Simulation summary

[SevenNet-l3i5 (machine-learned potential)] CuPtNi7 (Fmm2): bulk modulus B0 = 204 GPa
[PET-OMat-S (machine-learned potential)] GaZn2Y (P6_3/mmc): bulk modulus B0 = 67 GPa
[Stillinger-Weber (force field)] Cd5SSe4 (I-4): bulk modulus B0 = 55 GPa
[Stillinger-Weber (force field)] Hg2CdZnTe4 (P-42m): bulk modulus B0 = 45 GPa
[PET-OMAD-S (machine-learned potential)] Nb3Si2 (P4/mbm): bulk modulus B0 = 173 GPa
[PBEsol] Ag2BiAlS4 (Pmn21): bulk modulus B0 = 48 GPa
[SevenNet-0+D3(BJ) (machine-learned potential)] Cu2TeCl6 (R-3): bulk modulus B0 = 18 GPa
[PET-OMat-S (machine-learned potential)] SnCr6Nb2 (Immm): bulk modulus B0 = 179 GPa
[PET-OMat-S (machine-learned potential)] Rb2PBr5 (I4mm): bulk modulus B0 = 9 GPa
[SevenNet-0 (machine-learned potential)] Au3BaGe (P4/nmm) (remark: doubtful: it relaxed to a cell whose proportions differ from the given one's by over 8%): bulk modulus B0 = 55 GPa
[PBEsol] Pb4NaB3N6 (Im-3m): bulk modulus B0 = 83 GPa
[PBEsol] AgPtZr4 (P4/mmm): bulk modulus B0 = 130 GPa
[MACE-MPA-0 (machine-learned potential)] GaIn5P4As2 (Cm): bulk modulus B0 = 65 GPa
[HSE06] Al10Pt4NbTa (Cmmm): bulk modulus B0 = 148 GPa
[SevenNet-0 (machine-learned potential)] Bi2Ca2O7 (Imma): bulk modulus B0 = 103 GPa
[HSE06] Rh2Fe2SrBaP4 (C222): bulk modulus B0 = 99 GPa
[PBEsol] Zn3Pt3PdMn (Pmmm): bulk modulus B0 = 191 GPa
[SevenNet-0 (machine-learned potential)] Ni5Ga2Sb (I4/mmm): bulk modulus B0 = 163 GPa
[PET-OMAD-S+D3(BJ) (machine-learned potential)] Ga2TeS (Cm): bulk modulus B0 = 36 GPa
[PET-OMat-S (machine-learned potential)] PdRhFe (P4/nmm): bulk modulus B0 = 273 GPa
[SevenNet-l3i5 (machine-learned potential)] Ba5Sr4Mg (P4/mmm): bulk modulus B0 = 12 GPa
[HISS] Au2Sr2Sb (Immm): bulk modulus B0 = 50 GPa
[HSE06] LaRhGa4SiGe (P4mm): bulk modulus B0 = 97 GPa
[PBEsol] Pt2W2NbSi6 (Cm): bulk modulus B0 = 204 GPa
[PBEsol] Au3Ba6AsP2 (Immm): bulk modulus B0 = 43 GPa
[MACE-MPA-0 (machine-learned potential)] Cu2Ni3Ru2 (R-3m): bulk modulus B0 = 208 GPa
[r2SCAN] CuK2Rb3As2 (R-3m): bulk modulus B0 = 19 GPa
[SevenNet-l3i5 (machine-learned potential)] Pt5Ti5Ge2Si3 (Imm2): bulk modulus B0 = 153 GPa
[HSE06+D3(BJ)] Ga4Se3S (Cm): bulk modulus B0 = 38 GPa
[MACE-MPA-0 (machine-learned potential)] GaCo2Nb2As (I-42d): bulk modulus B0 = 174 GPa
[PBEsol] B1 PbS: bulk modulus B0 = 60 GPa [measured: bulk modulus = 52.9 GPa]
[CHGNet 0.3.0 (machine-learned potential)] Li3MoO3F3 (R3): bulk modulus B0 = 48 GPa